Simulation summary

The (001) facet of WCr (Imma) (17.0 Å thin film) was studied in LDA, where its density of states within about 0.2 eV of the Fermi level equals 0.770 states/eV per atom.
The (010) facet of monoclinic Pt₃Si (11.7 Å thin film) was studied in r2SCAN, where its computed band gap equals 0.00 eV.
Within r2SCAN, V3B3C (Cmcm) is found to have a volume of 8.5 Å³ per atom.
Within DSH, Cd substituting for B in zinc-blende BP (F-43m) (1 in 27) is found to have a computed widest gap near the Fermi level of 1.044 eV and a computed gap between filled and empty levels of 0.000 eV. In experiments on undoped BP (F-43m), the band gap is 2.0 eV (298 K).
Within PBEsol, CrPd4Au4 (I4/mmm) (remark: not the ground state; without LO-TO splitting) is found to have a top optical phonon of 206 cm⁻¹.
Within HSE06, Ni incorporated on the Co sublattice (NiCo) in CeCo₃B₂ (P6/mmm) (1/18 substitution) is found to have a density of states within about 0.4 eV of the Fermi level of 0.369 states/eV per atom.
The (100) facet of WPtNi₂ (I4̄m2) (3.6 Å thin film) was studied in r2SCAN, where its work function equals 5.14 eV.
Within r2SCAN+D3(BJ), As incorporated on the S sublattice (AsS) (4-fold site) in Bi₂OS₂ (Cmme) (1/12 substitution) is found to have a computed widest gap near the Fermi level of 0.519 eV and a computed gap between filled and empty levels of 0.000 eV. In the lab, Bi2OS2 (P4/nmm) shows an optical gap of 0.99 eV (from a Tauc plot that assumes a direct transition, at an unstated temperature, by diffuse reflectance, on a powder).
The (001) facet of Ba₂Mg₂ScBi₄ (C2/m) (7.2 Å thin film) was studied in r2SCAN, where its mean distance to the nearest neighbour equals 3.051 Å, its distance between the film's outermost nuclei equals 5.355 Å and its shortest distance between two atoms equals 2.875 Å.
Within PBEsol+D3(BJ), neutral antisite In on the Sb sublattice (InSb) in InAu₂Sb (P6̄m2) (relative to the pure elements, supercell of 32 atoms) (remark: doubtful: it includes the strain energy of another functional's geometry) is found to have a defect formation energy of -0.35 eV.
Ta incorporated on the Sc sublattice (TaSc) in MgScRhIn₃ (Pmma) (1/4 substitution) was studied in MS-B86bl, where its density of states within about 0.4 eV of the Fermi level equals 0.424 states/eV per atom.
Within r2SCAN, Nb₃Mo (Fm3̄m) is found to have a lattice constant a of 6.513 Å.
Ni₄GeSi (P4mm) was studied in HSE06, where its density of states within about 0.4 eV of the Fermi level equals 0.179 states/eV per atom.
An atomically thin sheet of MoTe₂ (P2₁/m) (2-layer stack) was studied in rev-vdW-DF2, where its work function equals 4.70 eV. In the lab, MoTe2 (1T' (monoclinic), P21/m) shows a work function of 4.5 eV (film, UPS).
Within r2SCAN, a neutral Mo monovacancy (VMo) in Chevrel-phase Mo₆BiSe₈ (calculated in a cell of 30 atoms) is found to have a density of states within about 0.4 eV of the Fermi level of 0.346 states/eV per atom.
The (112̄0) facet of Y₄PtZn₂Al (R3̄m) (7.5 Å thin film) was studied in PBEsol, where its work function equals 3.64 eV.
Within MS-PBEl, the (112̄0) facet of YbAl₂Si₂ (P3̄m1) (8.3 Å thin film) (remark: doubtful: it includes the strain energy of another functional's geometry) is found to have a surface energy of 0.97 J/m².
The (001) facet of LaVO₄ (I4₁/a) (11.9 Å thin film) was studied in r2SCAN, where its ionization potential equals 7.06 eV.
Rh substituting for Cd in stannite Cu2CdGeSe4 (I-42m) (1 in 5) was studied in SCAN+rVV10 (remark: doubtful: it includes the strain energy of another functional's geometry), where its substitution energy equals 1.77 eV.
Within HSE06, a neutral In-on-Ga antisite (site 2 of 2) in InGa2P3 (C2) (36-atom cell, from the pure elements) (remark: doubtful: it includes the strain energy of another functional's geometry) is found to have a defect formation energy of 0.48 eV.
The (010) surface of TbSeO3Cl (Pnma) (3.5 Å film) was studied in r2SCAN, where its surface energy equals 0.48 J/m².
Within SCAN, Li₄SrAs₂ (R3̄m) is found to have a computed band gap of 1.27 eV.
Within r2SCAN, TiNbGe (I4/mmm) is found to have a density of states within about 0.4 eV of the Fermi level of 0.574 states/eV per atom.
A (110) film of NiAl5 (about 8 Å thick, with Co for the outermost Al) was studied in PBEsol+SOC, where its work function equals 4.51 eV.